| Formula | Space group | System | expt. | Method | Calculated band gap [eV] |
|---|---|---|---|---|---|
| cherepanovite (RhAs) | - | - | band gap 0 eV (B31, a metal, no gap) | optB88-vdW | 0.00 |
| ZnAs | P-1 | on the lattice of ZnP | unstrained ZnAs (Pbca): band gap 0.9 eV (diffuse reflectance) | LDA | 0.00 |
| CuInTe2 | R3m | - | CuInTe2 (chalcopyrite, I-42d): band gap 0.95 eV (298 K) | LDA | 0.00 |
| ZnSnBr6 | R-3 | - | - | HSE06 | 1.83 |
| TaFeIr2 | I-4m2 | constrained to the CrFeIr2 lattice | - | WC | 0.00 |
| B3PAsSb | P3m1 | pressure: 4 GPa | - | r2SCAN | 0.60 |
| TiMoN | P4/nmm | constrained to the HfMoN lattice | - | HSE06 | 0.00 |
| BiAuOSe | Cmme | constrained to the YAuOSe lattice | - | r²SCAN+SOC | 0.00 |
| ScCuS2 | R-3m | - | ScCuS2 (P3m1): band gap 2.05 eV (powder, diffuse reflection spectroscopy) | N12 | 1.27 |
| In2Ga5Sb7 | R3m | - | - | PBE0 | 0.84 |
| PbSnSSe | R3m | at 1.5 GPa | - | r²SCANh | 0.31 |
| ordered Mg0.2Zn0.8S0.8Te0.2 | R3m | - | - | r²SCAN+rVV10 | 0.76 |
| MgHfZn6 | P4/mmm | - | - | HSE06 | 0.00 |
| BeZnGe2P2As2 | P1 | - | - | AM05 | 0.88 |
| BP | P63/mmc | - | BP (phase not stated): band gap 2.1 eV (indirect, approximate) | LDA | 0.00 |
| Sr3Ga2O6 | I4/mmm | - | - | HISS | 3.83 |